According to HSE06, a (100)-oriented film of CaCuAl (about 14 Å thick (on the ordered crystal's own axes), with Zn for the outermost Cu) has a calculated band-gap energy of 0.00 eV.

At the HSE06 level, a scandium-on-molybdenum substitution (ScMo) in cubic Ba$_{2}$MoCrO$_{6}$ in Fm$\bar{3}$m, #225 (1 in 4) shows an average DOS within approximately ±0.4 eV of the Fermi level of 0.071 states/eV per atom, a spin polarization near E$_{F}$ of -99.21 %, a net spin magnetic moment per cell of 11 μB and a largest local magnetic moment (spin contribution) of 2.557 μB.

At the r2SCAN level, the orthorhombic Ga$_{5}$Ge(1 0 0) surface in Cmmm, #65 (11.7 Å film) (remark: doubtful) shows an average DOS within approximately ±0.2 eV of the Fermi level of 0.384 states/eV per atom.

At the PBEsol level, orthorhombic Tl$_{2}$PdClBr$_{3}$ in Amm2, #38 shows an aggregate shear-wave velocity V$_{S}$ of 1.177 km/s and a Θ$_{D}$ (elastic) of 123.1 K.

According to optPBE-vdW, monoclinic PdCu$_{4}$ in C2/m, #12 has an average DOS within approximately ±0.4 eV of the Fermi level of 0.318 states/eV per atom.

According to r2SCAN, a neutral calcium vacancy (VCa) (14-fold site) in orthorhombic Ca$_{5}$InGa$_{2}$ in Fmmm, #69 (32-atom cell, from the pure elements) has a formation enthalpy of 1.45 eV.

According to optB88-vdW, a lead-on-indium substitution (PbIn) (4-fold site) in cubic CaIn$_{5}$O$_{8}$ in F$\bar{4}$3m, #216 (1 in 20) has an average DOS within approximately ±0.4 eV of the Fermi level of 0.077 states/eV per atom.

According to SOGGA, triclinic Sb$_{2}$Te$_{2}$SeS in P$\bar{1}$, #2 has a shear modulus (VRH average) of 12.02 GPa, a Hill-averaged Young's modulus of 30.81 GPa, a maximum phonon frequency at Γ (simulation cell) of 301.1 1/cm, a formation energy referenced to the C2/m phases of SbTeSe and SbTeS of 4.050 meV/atom, a ν$_{H}$ of 0.282 and a polycrystalline longitudinal sound velocity of 2.542 km/s.

According to r2SCAN, Cd substituting for Zn (8-fold site) in Pd4Zn2SnGe in P4/mmm (1 in 8) has a substitutional energy of 0.45 eV.

At the r2SCAN+rVV10 level, monoclinic ordered W$_{0.5}$Mo$_{0.5}$O$_{3}$ in Pm, #6 (remark: doubtful) shows a m$_{h}$* (harmonic average over directions) of 1.706 m_0.

According to PBEsol, a neutral H interstitial in PtNi6Ge in P-6m2 (24-atom cell) (remark: doubtful) has a net spin magnetic moment per cell of 3.64 μB.

According to PBEsol, the rhombohedral HoOF(0001) surface (18.8 Å film) has a conduction band minimum below the vacuum level of 4.76 eV.

According to HISS, Ag substituting for Pd in Pd2B in Pnnm (1 in 16) has an average DOS within approximately ±0.4 eV of the Fermi level of 0.201 states/eV per atom.

At the LDA level, an antimony-on-selenium substitution (SbSe) in tetragonal ZnSe in P4$_{2}$/mnm, #136 (1 in 16) (remark: doubtful: it includes the strain energy of another functional's geometry) shows a substitutional energy of 2.53 eV.

At the LDA level, a nickel-on-palladium substitution (NiPd) (site 1 of 3) in rhombohedral Pd$_{3}$CuSe$_{6}$ in R3, #146 (1 in 12) (remark: doubtful: it includes the strain energy of another functional's geometry) shows a substitutional energy of 0.10 eV.

According to HSE06, a selenium-on-antimony substitution (SeSb) (next to 1 Ga and 3 In) in orthorhombic In$_{2}$Ga$_{4}$AlSb$_{7}$ in Imm2, #44 (1 in 14) has a calculated maximum gap around the Fermi energy of 0.420 eV and a calculated HOMO-LUMO energy gap ΔE$_{HL}$ of 0.000 eV.

At the optB88-vdW level, a neutral oxygen vacancy (VO) (site 2 of 4) in tetragonal SrNb$_{7}$O$_{9}$ in P4/mmm, #123 (34-atom cell) shows an average DOS within approximately ±0.4 eV of the Fermi level of 0.341 states/eV per atom.

According to PBEsol+DMFT, trigonal BaFeS$_{2}$O$_{8}$ in P$\bar{3}$, #147 has a largest lasting magnetic moment of any d shell in the paramagnetic regime of 3.864 μB and an instantaneous d-shell moment (maximum over sites) of 3.882 μB.

At the HSE06 level, the (100) surface of FrTl2Cl3 in I4/mmm (9.4 Å film) shows a surface energy γ of 0.11 J m⁻².

According to PBEsol, orthorhombic YNiGa$_{2}$ in Cmcm, #63 has a cell volume per atom of 16.7 A^3/atom. When it is measured, the volume is 17.18 Å³/atom (diffraction).

According to HSE06, the hexagonal ScPd$_{6}$Sn$_{2}$(10$\bar{1}$0) surface in P$\bar{6}$2m, #189 (6.5 Å film) (remark: doubtful: it includes the strain energy of another functional's geometry) has a surface energy γ of 1.20 J m⁻².

According to PET-OMAD-S (machine-learned potential), triclinic Ag$_{2}$CdSiSeTe$_{3}$ in P1, #1 has a shear modulus (VRH average) of 14.11 GPa, a Hill-averaged Young's modulus of 38.43 GPa, a maximum phonon frequency at Γ (simulation cell) of 385.0 1/cm, a ν$_{H}$ of 0.362, a polycrystalline longitudinal sound velocity of 3.347 km/s and an aggregate shear-wave velocity V$_{S}$ of 1.558 km/s.

According to PET-OMAD-S (machine-learned potential), a neutral Si-on-Ge antisite (next to 2 Ge and 2 Si) in Ge4SiC in I-4m2 (30-atom cell, from the pure elements) has a formation enthalpy of -0.08 eV.

According to r2SCAN, orthorhombic Y$_{3}$RhPd$_{2}$In$_{2}$Sn in Amm2, #38 has a cell volume per atom of 21.5 A^3/atom.

According to PET-OMAD-S+D3(BJ) (machine-learned potential), monoclinic SrMg$_{5}$Te$_{5}$Se in Cm, #8 has an aggregate shear-wave velocity V$_{S}$ of 2.484 km/s and a Θ$_{D}$ (elastic) of 280.3 K.

At the GFN1-xTB (tight binding) level, tetragonal MgAg$_{2}$I$_{4}$ in I$\bar{4}$2m, #121 shows a Θ$_{D}$ (elastic) of 111.5 K.

At the r2SCAN+SOC level, a neutral silicon antisite on the aluminum site (SiAl) in tetragonal CaIrAl$_{4}$Si$_{2}$ in P4/mmm, #123 (32-atom cell, from the pure elements) (remark: doubtful: it includes the strain energy of another functional's geometry) shows a formation enthalpy of 0.71 eV.

At the r2SCAN level, the orthorhombic ScNiP(1 0 0) surface in Pnma, #62 (12.5 Å film) shows an average DOS within approximately ±0.2 eV of the Fermi level of 0.436 states/eV per atom.

According to r2SCAN, orthorhombic TiPdAu$_{2}$ in Pmmn, #59 has a calculated band-gap energy of 0.00 eV.

At the PBEsol level, VIrCuGa in F-43m (remark: doubtful: the cell is unstable against strain in DFT) shows a C$_{11}$ of 204.2 GPa, a C$_{12}$ of 226.5 GPa and a C$_{44}$ of 101.2 GPa.

According to r2SCAN+SOC, an indium-on-silver substitution (InAg) (next to 7 Ag and 6 Cu) in orthorhombic Ag$_{5}$Cu$_{3}$ in Pmm2, #25 (1 in 20) has an average DOS within approximately ±0.4 eV of the Fermi level of 0.281 states/eV per atom.

At the EAM (force field) level, the tetragonal FePt$_{4}$Ni$_{3}$(1 0 0) surface in I4/mmm, #139 (5.7 Å film) shows a surface energy γ of 2.52 J m⁻².